Computed values

rSCAN run on dilithium cyanamide (I4/mmm, #139) finished: cell volume per atom = 11.7 Å^3/atom; vs experimental value: volume = 11.78 Å³/atom (diffraction)